First-principles data

at 0 K, r²SCAN+rVV10 predicts that Se<sub>3</sub>TeZn<sub>4</sub> (P-43m, no. 215) has a largest component of the clamped Pockels tensor of 2.86 pm/V, a constant-strain EO figure of merit n³r in the most favorable direction of 50.8 pm/V and a maximum clamped EO figure of merit n³r/ε<sub>r</sub> (ε<sub>r</sub> in the field direction) of 5.22 pm/V.
the bands' velocities (r²SCAN, with PBEsol's spin-orbit correction) predicts that SSeTa<sub>4</sub> (P4mm, no. 99) has a Drude plasma frequency from r2SCAN, SOC-corrected where applicable of 2.32 eV.
r²SCAN gives AgGaGeS4 (I-4) a V/N of 22.7 Å³ per atom.
r²SCAN predicts that the (10-10) surface of Sc4SiN3 (P63/mmc) has a γ<sub>surf</sub> of 1.48 J/m².
r²SCAN gives ScTi4N5 (I4/m) an electrical resistivity of a square nanowire 8 nm wide at 300 K (r2SCAN, with any SOC correction) of 26.6 μΩ cm, a Drude transport lifetime τ<sub>tr</sub> at T = 300 K of 5.67 fs, a r2SCAN Ziman electron-phonon resistivity at 77 K, SOC-corrected where applicable of 1.60 μΩ cm, a r2SCAN plasma frequency of 6.30 eV, a relative increase in electron-phonon resistivity with temperature at 300 K in r²SCAN (spin-orbit correction included, if any) of 0.444 % per K and a ρ<sub>max</sub>/ρ<sub>min</sub> over directions (r2SCAN, SOC-corrected where applicable) of 1.02.
G0W0 with spin-orbit coupling gives CdSSeZn (R3m, no. 160) a theoretical VBM–CBM gap of 1.83 eV. When Cd0.5Zn0.5S0.5Se0.5 (wurtzite, P63mc) is measured, the band gap is 2.45 eV (film, 300 K, optical transmission).
r²SCAN gives KO<sub>6</sub>SbW (Ima2, no. 46) a calculated density of 5.35 g/cc, a decomposition energy (negative if stable) of -27 meV per atom and a cohesive energy of the solid of 5.23 eV/atom. In experiments on KO6SbW (pyrochlore-related, Fd-3m), the density is 5.4886 g/cm³ (powder, calculated from X-ray cell).
r²SCAN gives CeIn<sub>4</sub>Pd (Cmcm, no. 63) a ΔH<sub>f</sub> of -0.60 eV/atom.
phonons alone in r²SCAN, at 300 K gives BLaPt<sub>2</sub> (P6<sub>2</sub>22, no. 180) an electron MFP at 300 K from r²SCAN of 6.3 nm.
Ziman's formula (on r²SCAN's electron-phonon coupling, with PBEsol's spin-orbit correction) gives Hf<sub>2</sub>Pd (I4/mmm, no. 139) a relative increase in electron-phonon resistivity with temperature at 300 K in r²SCAN (spin-orbit correction included, if any) of 0.346 % per K.
r²SCAN+rVV10 gives AuCsP (Cmce, no. 64) a calculated density of 6.64 g/cc, a decomposition energy (negative if stable) of -34 meV per atom and a cohesive energy of the solid of 3.30 eV/atom.
r²SCAN+rVV10 gives Rb2BaBr4 (I-42d) a shear modulus of 11 GPa and a Young's modulus (Y) of 29 GPa.
r²SCAN predicts that the (100) surface of orthorhombic Sr2Ge (Pnma) has a γ<sub>surf</sub> of 0.61 J/m².
r²SCAN predicts that ZnSiN2 (I-42d) (temperature: 300) has a maximum directional lattice thermal conductivity at 300 K from the Boltzmann transport equation with r2SCAN of 57.87 W/mK, an isotropic average of the lattice thermal conductivity tensor at 300 K without isotopic disorder (phonon Boltzmann equation, r2SCAN meta-GGA) of 56.66 W/mK, a proportion of heat-carrying phonon scattering due to four-phonon interactions in an r2SCAN BTE calculation at 300 K of 3.7 %, a phonon mean free path at 50% cumulative lattice thermal conductivity at 300 K (BTE, r2SCAN) of 635.5 nm, a lattice thermal conductivity κ<sub>a</sub> at 300 K from r2SCAN BTE calculations of 52.26 W/mK and a κ<sub>L</sub> along b at 300 K (r2SCAN, phonon BTE) of 52.26 W/mK.
r²SCAN+rVV10 gives perovskite TmRhO3 a ΔH<sub>f</sub> of -2.57 eV/atom.
r²SCAN gives the (21-31) surface of ScHf3 (P63/mmc) a γ<sub>surf</sub> of 2.00 J/m².
r²SCAN predicts that InNbS2 (P-6m2) has a ΔH<sub>f</sub> of -1.01 eV/atom.
Boltzmann equation in r²SCAN gives NNd<sub>3</sub>Te<sub>3</sub> (Pnma, no. 62) a relative coherence contribution to the lattice thermal conductivity at 300 K (BTE, r2SCAN) of 9.03 %, a lattice thermal conductivity anisotropy ratio κ<sub>max</sub>/κ<sub>min</sub> at 300 K (BTE, r2SCAN) of 2.43, a lattice contribution to the thermal conductivity along the least conducting axis at 300 K, calculated by solving the BTE with the r²SCAN functional of 0.90 W/mK, a mean phonon Γ/ω at 300 K (r2SCAN BTE) of 1.86 % and a lattice thermal conductivity (κ<sub>xx</sub> + κ<sub>yy</sub> + κ<sub>zz</sub>)/3 at 300 K in r2SCAN of 1.33 W/mK.
r²SCAN+rVV10 gives rock-salt ITl a V/N of 42.0 Å³ per atom. Experimentally, ITl (Pm-3m) has a volume of 36.99 Å³/atom (diffraction).
G₀W₀@r²SCAN gives Be<sub>4</sub>IrV (F-43m, no. 216) (start: r²SCAN) an excited-electron lifetime at 2 eV from one-shot GW of 2.41 fs, a λ<sub>IMFP</sub> of electrons at an energy of 2 eV (G0W0) of 1.0 nm, a G0W0 quasiparticle lifetime of holes 2 eV below the Fermi level of 10.2 fs, a G0W0 hole inelastic mean free path at 2 eV of 2.4 nm, a λ<sub>IMFP</sub> of electrons at an energy of 5 eV (G0W0) of 0.8 nm and a majority-to-minority spin ratio of the inelastic mean free path of 2 eV electrons in the G₀W₀ approximation of 2.4.
HSE06 with spin-orbit coupling predicts that BiS<sub>3</sub>Sc (Pnma, no. 62) has a HSE06 band-gap energy (SOC included) of 1.89 eV, a HSE06 spin splitting at the valence band maximum of 0.000 meV, a linear spin-splitting coefficient at the valence band maximum (HSE06) of 0.00 eV Å, a Rashba contribution to the spin texture at the valence band edge (HSE06) of 0.00 %, a conduction-band-edge spin splitting calculated with HSE06 of 0.000 meV and a HSE06 k-linear spin-splitting coefficient at the CBM of 0.00 eV Å.
r²SCAN gives TaW<sub>4</sub> (I4/m, no. 87) a middle principal plasma frequency normalised by the highest of 0.99, a solar absorptance of a flat surface of 38 %, a visible light transmittance of a film 200 nm thick of 0.00 %, a localised surface plasmon Q factor (−ε<sub>1</sub>/ε<sub>2</sub>) for 555 nm light of 0.00, an optical reflectivity at a wavelength of 555 nm of 54 % and a polarised reflectance contrast ΔR at 555 nm of 2 points.
r²SCAN gives InPtTb (P-62m, no. 189) a calculated density of 11.96 g/cc, a decomposition energy (negative if stable) of -69 meV per atom and a N(E<sub>F</sub>) of 0.82 per eV per atom.
r²SCAN gives Bi<sub>3</sub>FeO<sub>7</sub> (C222<sub>1</sub>, no. 20) a site magnetic moment (max.) of 2.26 μ_B, a μ<sub>0M</sub> of 0.00 T and a min(E<sub>non</sub>-FM) − E<sub>FM</sub> of -15 meV per magnetic atom.